DFT results

* InAsS3Se [P1]: DFT (r2SCAN) enthalpy of formation -0.31 eV atom⁻¹
* Mg$_2$GdCu [I4/mmm, tetragonal], on the lattice of Mg2GdAg: DFT (r2SCAN) density of states within about 0.4 eV of the Fermi energy 0.489 states/eV per atom, polycrystalline shear modulus in the Voigt-Reuss-Hill approximation 10.59 GPa, isotropic Young's modulus in the Voigt–Reuss–Hill (VRH) scheme 29.06 GPa, maximum atom-resolved spin moment 7.442 μB, Poisson's ratio ν$_H$ in the Hill approximation 0.372, longitudinal sound velocity v$_l$ (polycrystalline) 3.197 km s⁻¹
* CIN [P4/nmm, tetragonal]: DSH calculated minimum direct band gap 7.612 eV
* Zr$_2$Ni$_4$GaSb [P$\bar{3}$m1, trigonal], +2% uniaxial strain along [1-100]: r²SCAN+rVV10 density of states within about 0.2 eV of the Fermi energy 0.514 states/eV per atom
* Hf$_3$Zr$_3$PtSb$_2$ [P$\bar{6}$2m, hexagonal], +2% biaxial strain in the (0001) plane: DFT (r2SCAN) density of states within about 0.2 eV of the Fermi energy 0.492 states/eV per atom, mean in-plane normal stress in the tension-positive convention 4.594 GPa
* BaTiPb$_2$O$_6$ [P4mm, tetragonal]: AM05 (remark: doubtful: it includes the strain energy of another functional's geometry) enthalpy of formation -2.03 eV atom⁻¹
* NbMnAl [P6$_3$/mmc, hexagonal]: MACE-MPA-0 (machine-learned potential) minimum optical phonon frequency ω$_{min}$ at the Γ point (imaginary modes negative) -78.30 1/cm
* Pd$_2$S$_3$ [R$\bar{3}$m, rhombohedral]: vdW-DF3-opt1 V/N 16.3 Å3/atom
* AgAuSn [F$\bar{4}$3m, cubic]: WC enthalpy of formation -0.08 eV atom⁻¹
* MgHgBe$_2$Te$_4$ [R3m, rhombohedral]: DFT-PBEsol m$_h$* (harmonic average over directions) 0.231 m_0
* PdAg$_4$Zn$_4$ [I4/mmm, tetragonal]: optB86b-vdW density of states within about 0.2 eV of the Fermi energy 0.316 states/eV per atom
* NpS [Fm-3m], +1.6% biaxial strain in the (001) plane: DFT (LDA) density of states within about 0.2 eV of the Fermi energy 3.362 states/eV per atom, average band velocity magnitude at E$_F$ 1.017 10⁵ m/s, spin polarisation of the electronic states near the Fermi level 79.55 %, maximum atom-resolved spin moment 3.371 μB [measured: unstrained NpS (NaCl type, Fm-3m): ordered moment 0.9 μB (for Np)]
* strontium pyroniobate [Cmc2$_1$, orthorhombic]: DFT (r2SCAN) V/N 13.9 Å3/atom [measured: volume 13.58 Å³/atom (diffraction)]
* platinum dialuminide [I4/mmm, tetragonal]: MACE-MPA-0 (machine-learned potential) enthalpy of formation -0.72 eV atom⁻¹ [measured: PtAl2 (Fm-3m): formation enthalpy -252 kJ/mol (quoted from the de Boer and Pretorius compilations)]
* NaCd2AlTe4 [I-42m]: DFT-PBEsol CBM effective mass 0.12 m_0
* GaB$_4$P$_5$ [R3m, rhombohedral], -1.5% biaxial strain in the (0001) plane: hybrid DFT (HSE06) density of states within about 0.2 eV of the Fermi energy 0.064 states/eV per atom
* C$_{24}$H$_{16}$N$_2$ [P2$_1$/c, monoclinic]: HSE06+D3(BJ) CBM effective mass 3.55 m_0
* HfMnCoSn [F$\bar{4}$3m, cubic]: HISS (remark: without LO-TO splitting) maximum zone-center phonon frequency (no LO-TO splitting) 280 1/cm
* cubic potassium manganese chloride, -3% biaxial strain in the (111) plane, other dimensions held: HISS calculated band gap 6.50 eV
* CuInSnTe4 [I-4]: DFT-PBEsol enthalpy of formation -0.17 eV atom⁻¹
* Na2Nb2Se3S [P3m1]: DFT (r2SCAN) enthalpy of formation -1.26 eV atom⁻¹
* V$_3$Cr$_3$Ge$_2$ [Pmm2, orthorhombic]: DFT (r2SCAN) longest V bond length in the first coordination shell 2.842 Å
* TaCo$_2$ [Fd$\bar{3}$m, cubic], -0.75% biaxial strain in the (001) plane: HISS density of states within about 0.2 eV of the Fermi energy 0.508 states/eV per atom, spin polarisation of the electronic states near the Fermi level 12.40 %, maximum atom-resolved spin moment 1.893 μB
* BiInSe$_3$ [R3m, rhombohedral]: SCAN+rVV10 m$_h$* (harmonic average over directions) 0.472 m_0